DFT-PBE gives V3Cr3B (Fd-3m) a formation energy of -0.06 eV/atom.
SevenNet-0 (machine-learned potential) predicts that YCuTi2O6 (Pmn21) has a shear modulus (Hill average) of 42.34 GPa, a Young's modulus (Hill average) of 111.9 GPa, a Poisson's ratio (Hill average) of 0.322, a longitudinal speed of sound in a polycrystal of 5.709 km/s, a transverse speed of sound in a polycrystal of 2.928 km/s and an elastic Debye temperature of 431.7 K.
DFT-r2SCAN gives CdZnO2 (R3m) (remark: without LO-TO splitting) a highest zone-center phonon frequency of 577 cm-1.
SevenNet-l3i5+D3(BJ) (machine-learned potential) predicts that RbLiMgF4 (P4/mmm) has a volume of 15.2 Å³/atom.
DFT-PBEsol gives LaTiSi (I41md) (remark: doubtful: it includes the strain energy of another functional's geometry) a formation energy of -0.27 eV/atom.
DFT-PBEsol gives a 2D sheet of GeSb2Te4 (remark: doubtful) an electron affinity of 4.69 eV.
DFT-PBEsol predicts that Sc2AlGaO6 (Cm) has a calculated smallest direct gap of 2.733 eV.
LAK predicts that rocksalt CdSe has a calculated smallest direct gap of 1.628 eV. When CdSe (P63mc) is measured, the band gap is 1.74 eV (300 K).
MACE-MPA-0 (machine-learned potential) predicts that HfCoGa5 (P4/mmm) (+1% (001) biaxial strain) has an energy relative to the unstrained cell of 1.716 meV/atom and a mean in-plane stress, positive in tension of 1.688 GPa.
rigid-ion Morse (force field) gives bridgmanite (MgSiO3) (under 2.5 GPa) an enthalpy relative to the Cm structure of -134.0 meV/atom.
SCAN predicts that SnGeS2 (Cmc21) (remark: doubtful) has a hole mass (harmonic mean over directions) of 0.366 m_e.
SevenNet-0 (machine-learned potential) predicts that BaRhAgIn2 (I4mm) (remark: doubtful: it relaxed to a cell whose proportions differ from the given one's by over 8%) has a bulk modulus of 52 GPa.
DFT (LDA) predicts that Sr2TiSnO6 (I4/m) (+1.5% uniaxial strain along [001]) has a calculated smallest direct gap of 2.996 eV.
PET-OMAD-S+D3(BJ) (machine-learned potential) predicts that Cd3Se2Te (P63mc) has a volume of 29.1 Å³/atom.
DFT (LDA) gives wurtzite GaAs (uniaxially strained by -2.4% along [1-100]) a calculated smallest direct gap of 0.395 eV. Experiment gives unstrained GaAs (F-43m) a band gap of 1.43 eV (bulk).
WC gives GaAlN2 (R3m) a calculated smallest direct gap of 2.651 eV.
SevenNet-0 (machine-learned potential) predicts that ZrMoN2 (P-6m2) (+1% (10-10) biaxial strain) has a volume of 10.9 Å³/atom.
GFN1-xTB (tight binding) predicts that GeSi9 (Cm) (remark: doubtful) has a mean electron effective mass of 0.37 m_e.
GW (G₀W₀@PBE) gives rocksalt PbTe (Fm-3m) a calculated band gap of 1.13 eV. Measurements on it find a band gap of 0.29 eV (bulk).
PET-OMat-S (machine-learned potential) predicts that Ga5AlP6 (P3m1) (+0.5% (0001) biaxial strain) has an energy relative to the unstrained cell of 0.667 meV/atom and a mean in-plane stress, positive in tension of 0.972 GPa.
PW91 gives Rb2PtC2 (P-3m1) (in the Cs2PtC2 lattice) a mean electron effective mass of 0.29 m_e.
DFT-PBE gives Co6Ge4C (P63/mmc) a lattice constant a of 5.033 Å and a lattice constant c of 12.50 Å.
GFN1-xTB (tight binding) gives WZ InAs a volume of 28.1 Å³/atom. Experimentally, InAs (F-43m) has a volume of 27.79 Å³/atom (diffraction).
AM05 predicts that CoAgCu2 (Pmm2) has a net magnetic moment of 0.37 μB/atom.
DFT-PBEsol gives Sr2CoTeO6 (I4/m) a density of 6.138 g/cm³, a mean distance to the nearest neighbour of 2.087 Å, a lattice constant a of 5.554 Å, a lattice constant c of 8.029 Å and a mean distance from the Co site to its 6 nearest neighbours of 2.045 Å.
DFT (LDA) gives In5P3As2 (I-4m2) a shear modulus (Hill average) of 31.43 GPa, a Young's modulus (Hill average) of 81.35 GPa, an elastic constant C11 of 114.9 GPa, an elastic constant C12 of 30.68 GPa, an elastic constant C13 of 52.14 GPa and an elastic constant C33 of 93.06 GPa.
DFT-PBE gives Nb2O5 (Pbam) a density of 3.550 g/cm³, a mean distance to the nearest neighbour of 1.855 Å, a lattice constant a of 5.728 Å, a lattice constant b of 12.11 Å, a lattice constant c of 3.585 Å and a mean distance from the Nb site to its 5 nearest neighbours of 1.938 Å. When Nb2O5 (monoclinic) is measured, the density is 4.6 g/cm³.
optB88-vdW predicts that 2H-CuAlO2 (-3.6% (0001) biaxial strain) has a calculated smallest direct gap of 2.420 eV.
DFT-r2SCAN predicts that MgZnIn4N4F4 (F-43m) (remark: doubtful) has a density of states within about 0.4 eV of the Fermi level of 0.165 states/eV per atom.
PET-MAD-S 1.6 (machine-learned potential) predicts that CuGaSTe (Pmm2) has a volume of 22.8 Å³/atom.
DFT-PBE gives Cd2Zn2TeSe3 (Fmm2) a lattice constant a of 8.531 Å, a lattice constant b of 8.586 Å, a lattice constant c of 12.24 Å, a density of 5.333 g/cm³ and a mean distance to the nearest neighbour of 2.572 Å.
DFT-PBE predicts that Ga3AlAs4 (P3m1) has a lattice constant a of 4.051 Å, a lattice constant c of 13.33 Å, a density of 4.696 g/cm³ and a mean distance to the nearest neighbour of 2.484 Å.